Simulation summary

r2SCANh run on B20 CoSi in P213 finished: spin moment of Co = 0.00 μB
SCAN run on hexagonal Na₃Sb in P6₃/mmc finished: energy of formation = -0.52 eV per atom [experiment: formation enthalpy -47.2 kcal/mol (Na3Bi type, 298 K)]
r2SCAN run on AlB2-type HfB2 in P6/mmm finished: bulk modulus = 257 GPa [experiment: bulk modulus 282 GPa (powder, radial X-ray diffraction under pressure)]
revPBE run on rock-salt ClK in Fm3̄m finished: highest phonon at Γ with LO-TO splitting = 184 cm⁻¹, LO phonon at Γ = 184 cm⁻¹ [experiment: zone-centre LO phonon 214 cm⁻¹ (infrared reflectivity oscillator fit)]
rev-vdW-DF2 run on LiH in Fm-3m finished: bulk modulus = 36 GPa [experiment: bulk modulus 34.24 GPa (B1 (NaCl type))]
PET-OMATPES (a learned potential that was trained on r2SCAN), at its own relaxed structure and not DFT's run on ε-Cu3Sn in Cmcm finished: energy of formation = 0.03 eV per atom [experiment: Cu3Sn (ε): formation enthalpy -33 kJ/mol (298 K)]
vdW-DF2 run on W10O29 in P2/m finished: volume = 14.7 Å³ per atom [experiment: volume 13.67 Å³/atom (diffraction)]
PBE+D3 run on gamma-ClCu finished: bulk modulus = 57 GPa [experiment: bulk modulus 39.3 GPa (sphalerite)]
HSE06 run on alabandite (MnS), based on the r2SCAN crystal structure finished: theoretical least direct gap = 3.46 eV
PBEsol run on orthorhombic N₅Ta₃ finished: lattice constant a = 3.879 Å, lattice constant b = 10.221 Å, lattice constant c = 10.242 Å [experiment: a = 3.886, b = 10.212, c = 10.262 Å (diffraction, on the paper's own axes)]
HSEsol run on KF in Fm-3m finished: bulk modulus = 35 GPa [experiment: bulk modulus 31.7 GPa (295 K, average of room-temperature measurements in Landolt-Börnstein)]
PET-OMATPES (a learned potential that was trained on r2SCAN), at its own relaxed structure and not DFT's run on dolomite C₂CaMgO₆ in R3̄ finished: energy of formation = -2.29 eV per atom [experiment: formation enthalpy -2330 kJ/mol, or -2.41 eV/atom (298.15 K, Holland-Powell assessment of calorimetry and phase equilibria)]
HSEsol run on Cl₂NbS₂ in C2/m finished: volume = 23.1 Å³ per atom [experiment: volume 21.75 Å³/atom (diffraction)]
QSGW run on S₃TaTl in Pnma, based on the r2SCAN crystal structure finished: theoretical band gap = 1.48 eV [experiment: optical gap 0.78 eV (at an unstated temperature)]
LDA run on P₂Se₆Sn₂ in P2₁/c finished: lattice constant a = 6.738 Å, lattice constant b = 7.542 Å, lattice constant c = 11.348 Å, cell angle β = 124.80 degrees [experiment: a = 6.808, b = 7.682, c = 11.667 Å (single crystal, 293 K, single-crystal X-ray diffraction, on the paper's own axes)]
B3LYP run on scheelite-type O₄PbW in I4₁/a, based on the r2SCAN crystal structure finished: theoretical least direct gap = 4.95 eV [experiment: optical gap 4.3 eV (exciton peak from polarized reflectivity)]